Computed values

According to TPSS, HfScAl (P63/mmc, #194) has a volume of 20.1 Å³ per atom.
As measured, NiTi (P-3) has a volume of 13.66 Å³/atom (diffraction). At the MEAM (force field) level, NiTi (P-3) shows a volume of 13.5 Å³ per atom.
According to r2SCAN, NaYIn2I6 (R3, #146) has a volume of 43.1 Å³ per atom.
At the r2SCAN level, Sn3Ge3Se5Te (P4mm, #99) shows a volume of 26.2 Å³ per atom.
In experiments on unstrained Pt2Si (I4/mmm), the volume is 15.49 Å³/atom (diffraction). According to r2SCAN+D3(BJ)-ATM+SOC, tetragonal Pt2Si (under biaxial strain of +1.2% in the (100) plane) has a volume of 15.4 Å³ per atom.
According to r2SCAN+rVV10, Ge3Sc2Se3Te3 (R3m) (+3.6% biaxial strain in the (0001) plane) has a volume of 27.6 Å³ per atom.
At the r2SCAN level, CsInCuSe2 (Cmme, #67) shows a volume of 31.0 Å³ per atom.
According to HSE06, Mg2AuInS4 (I-42m, #121) (under biaxial strain of +1% in the (001) plane) has a volume of 23.5 Å³ per atom.
At the r2SCAN level, Cr2Hf2C3 (R3m, #160) (under biaxial strain of +1% in the (10-10) plane) shows a volume of 11.6 Å³ per atom.
According to PBEsol, Pb2Cd2SSe3 (Cm) (at 3 GPa) has a volume of 23.4 Å³ per atom.
At the LDA level, Ca2MgSO6 (Fm-3m) shows a volume of 9.4 Å³ per atom.
According to MACE-MPA-0 (machine-learned potential), Co6Rh (C2/m, #12) has a volume of 11.6 Å³ per atom.
At the r2SCAN level, AgPtCuAl5 (P4mm, #99) (+1.5% [001] uniaxial strain) shows a volume of 15.1 Å³ per atom.
As measured, GaF3 (R-3c) has a volume of 11.77 Å³/atom (293 K, diffraction). At the PET-MAD-S 1.6 (machine-learned potential) level, alpha-GaF3 shows a volume of 11.4 Å³ per atom.
At the HSE06+D3(BJ) level, TiMo2S8 (P-3m1, #164) shows a volume of 21.9 Å³ per atom.
According to HSE06, Lu4CGa2 (I4/mmm) has a volume of 22.4 Å³ per atom.
At the PBEsol level, ilmenite CdSnO3 (+2% [11-20] uniaxial strain) shows a volume of 13.0 Å³ per atom.
According to PBEsol, pyrochlore Y2V2O7 (pressurized to 6 GPa) has a volume of 10.9 Å³ per atom.
At the optB88-vdW level, ordered ReTiS1.5Te2.5 (P3m1, #156) shows a volume of 24.3 Å³ per atom.
At the PET-OMat-S (machine-learned potential) level, ZrCu4Cd (F-43m) shows a volume of 14.6 Å³ per atom.
At the TM level, Nb10Sn7 (P-31m, #162) shows a volume of 19.3 Å³ per atom.
According to rev-vdW-DF2, YPdSi (P63/mmc, #194) has a volume of 19.3 Å³ per atom.
At the HSE06 level, LiAlTiSe4 (I-4) shows a volume of 26.1 Å³ per atom.
At the rVV10 level, SnBrI (Pnma) (+1.5% biaxial strain in the (001) plane) shows a volume of 35.2 Å³ per atom.
According to MACE-MPA-0 (machine-learned potential), Zr2SiC (P63/mmc, #194) (under biaxial strain of +1% in the (0001) plane) has a volume of 16.4 Å³ per atom.
As measured, BaBiO3 (C2/m) at ambient pressure has a volume of 16.51 Å³/atom (diffraction). According to r2SCAN, cubic perovskite BaBiO3 (pressurized to 2 GPa) has a volume of 16.5 Å³ per atom.
At the PBEsol level, La3Ni2Sn7 (Cmmm, #65) (-1.6% [010] uniaxial strain) shows a volume of 23.8 Å³ per atom.
According to optB88-vdW, CaMgIn2Al (I-4m2, #119) has a volume of 25.5 Å³ per atom.
At the HSE06 level, LuOF (R-3m, #166) shows a volume of 12.5 Å³ per atom.
At the r2SCAN level, Zr4C2NO (Cmmm, #65) shows a volume of 12.6 Å³ per atom.
At the r2SCAN level, PbAg2SnS4 (Imma, #74) shows a volume of 21.1 Å³ per atom.
According to r2SCAN+D3(BJ), C2H6Se6 (P21/c, #14) (-1.5% [010] uniaxial strain) has a volume of 18.5 Å³ per atom.